Simulation summary

| compound | space group | system | measured | theory | remark | result |
|---|---|---|---|---|---|---|
| Ga2InN4Sc | P2/m, #10 | - | - | r2SCAN | doubtful | hole conductivity effective mass (directional harmonic mean) 0.614 mₑ |
| ordered W0.75Mo0.25S2 | Pmm2, #25 | +1.6% biaxial strain in the (010) plane | - | PBE+D3(BJ) | - | hole conductivity effective mass (directional harmonic mean) 0.607 mₑ; strain-induced change in total energy 8.031 meV per atom; mean in-plane normal stress in the tension-positive convention 4.486 GPa |
| SnSi4C5 | P3m1 | -0.75% biaxial strain in the (0001) plane | - | PBEsol | - | hole conductivity effective mass (directional harmonic mean) 0.595 mₑ; strain-induced change in total energy 2.185 meV per atom; mean in-plane normal stress in the tension-positive convention -3.912 GPa |
| PbCdSeTe | Pmm2 | - | - | GLLB-SC | - | hole conductivity effective mass (directional harmonic mean) 0.605 mₑ |
| ZrGeSi2O8 | C2/m | - | - | PBEsol | - | hole conductivity effective mass (directional harmonic mean) 1.489 mₑ |
| MgZnSe2 | R3m | - | - | RPBE+U | - | hole conductivity effective mass (directional harmonic mean) 0.383 mₑ |
| silica | P6322, #182 | - | - | PBE+D3 | doubtful | hole conductivity effective mass (directional harmonic mean) 1.706 mₑ |
| ordered In0.5Al0.5Sb | P-4m2, #115 | +1.5% shear strain between [001] and [110] | - | LDA | - | hole conductivity effective mass (directional harmonic mean) 0.094 mₑ; strain-induced change in total energy 0.722 meV per atom; shearing stress 0.495 GPa |
| Ba2O9SrTi3 | Cmmm, #65 | at 20 GPa | - | GLLB-SC | doubtful | hole conductivity effective mass (directional harmonic mean) 0.942 mₑ |
| WS2 | P63/mmc | +1.2% biaxial strain in the (0001) plane | WS2 (single-layer 2H, P63/mmc): hole mass = 0.45 m_e (monolayer, doped, 85 K, ARPES) | GFN1-xTB (tight binding) | - | hole conductivity effective mass (directional harmonic mean) 0.603 mₑ; strain-induced change in total energy 3.562 meV per atom; mean in-plane normal stress in the tension-positive convention 2.731 GPa |
| ordered Ge0.5Sn0.5O | Imma, #74 | - | - | SCAN | doubtful | hole conductivity effective mass (directional harmonic mean) 1.413 mₑ |
| CuK2Sb | Cmcm, #63 | -1% biaxial strain in the (001) plane | - | PBEsol | - | hole conductivity effective mass (directional harmonic mean) 1.285 mₑ |
| cinnabar mercury telluride | - | - | HgTe (F-43m): hole mass = 0.5 m_e (density-of-states) | r2SCAN | - | hole conductivity effective mass (directional harmonic mean) 0.718 mₑ |
| ordered Hf0.25Ti0.75O2 | Cm, #8 | - | - | PBEsol | - | hole conductivity effective mass (directional harmonic mean) 1.377 mₑ |
| hafnium silicate | P21, #4 | - | - | PBE | - | hole conductivity effective mass (directional harmonic mean) 1.740 mₑ |
| Ba2ZrTiO6 | P4/mmm | -2% uniaxial strain along [001] | - | PBEsol | doubtful | hole conductivity effective mass (directional harmonic mean) 1.259 mₑ |
| PbSSeZn | R3m, #160 | - | - | LDA | doubtful | hole conductivity effective mass (directional harmonic mean) 0.613 mₑ |
| I2Li4Se2Sr | P4/mmm, #123 | - | - | PBE+D3 | - | hole conductivity effective mass (directional harmonic mean) 0.654 mₑ; G_VRH 11.41 GPa; VRH Young's modulus 29.73 GPa; elastic constant C11 43.07 GPa; elastic constant C12 20.86 GPa |
| ordered Sn0.25Si0.75C | P-43m, #215 | +1.6% uniaxial strain along [111], other dimensions held | - | PBEsol | - | hole conductivity effective mass (directional harmonic mean) 0.615 mₑ; strain-induced change in total energy 4.017 meV per atom; stress along the uniaxial loading direction (positive for tension) 6.777 GPa |
| AsLi2O12SbSr6 | R-3, #148 | +1.6% biaxial strain in the (11-20) plane, other dimensions held | - | r2SCAN | doubtful | hole conductivity effective mass (directional harmonic mean) 2.228 mₑ |
| Mg2N2Sr | P4mm, #99 | -1.5% uniaxial strain along [100] | - | WC | - | hole conductivity effective mass (directional harmonic mean) 1.118 mₑ |
| BiLi2NbO6 | R-3, #148 | - | - | PBE | - | hole conductivity effective mass (directional harmonic mean) 2.002 mₑ |
| WMoS2Te2 | - | sheet, +2% biaxial strain in its plane | - | PBEsol | doubtful | hole conductivity effective mass (directional harmonic mean) 0.503 mₑ |
| Ba3ZrTi2O9 | P4/mmm | +1.5% shear strain between [100] and [001] | - | PBEsol | doubtful | hole conductivity effective mass (directional harmonic mean) 1.260 mₑ |
| GeSi11 | Cm, #8 | - | - | PBEsol | - | hole conductivity effective mass (directional harmonic mean) 0.204 mₑ |
| hexagonal gadolinium oxide | - | -2% uniaxial strain along [11-20] | - | PBEsol | - | hole conductivity effective mass (directional harmonic mean) 1.022 mₑ; maximum local spin moment 6.777 μB; strain-induced change in total energy 1.603 meV per atom; stress along the uniaxial loading direction (positive for tension) -1.924 GPa |
| alpha-gallium oxide | - | -1.2% uniaxial strain along [11-20] | - | vdW-DF-cx | doubtful | hole conductivity effective mass (directional harmonic mean) 1.317 mₑ |
| CGe2OS | Cc, #9 | -0.75% biaxial strain in the (001) plane | - | MS2 | - | hole conductivity effective mass (directional harmonic mean) 1.600 mₑ |
| HfZrO4 | Pc | -1.5% biaxial strain in the (001) plane | - | GLLB-SC | doubtful | hole conductivity effective mass (directional harmonic mean) 1.425 mₑ |
| CoNa2O4Sn | C2/m, #12 | - | - | r2SCAN | doubtful | hole conductivity effective mass (directional harmonic mean) 6.787 mₑ |
| BaCaO6Zr2 | P4/mmm, #123 | - | - | PBEsol | doubtful | hole conductivity effective mass (directional harmonic mean) 1.234 mₑ |
| cadmium iodide | - | sheet, +3% biaxial strain in its plane | - | PBEsol | - | hole conductivity effective mass (directional harmonic mean) 0.633 mₑ; strain-induced change in total energy 9.638 meV per atom; avg. in-plane σ2D (tension > 0) 0.955 N/m |